1. Ag2Y3 (#65): r2SCAN theoretical E_gap 0.00 eV
2. boron thiophosphate (BPS4) (#23): r2SCAN0 theoretical E_gap 4.03 eV [expt.: BPS4 (alloy, Ibam): band gap 3.3 eV (UV-vis-NIR spectroscopy)]
3. La6Cu3Ni (Amm2), +1% uniaxial strain along [010], other dimensions held: PBEsol theoretical E_gap 0.00 eV
4. Al3TaTi2 (#47): PBEsol+DMFT theoretical E_gap 0.00 eV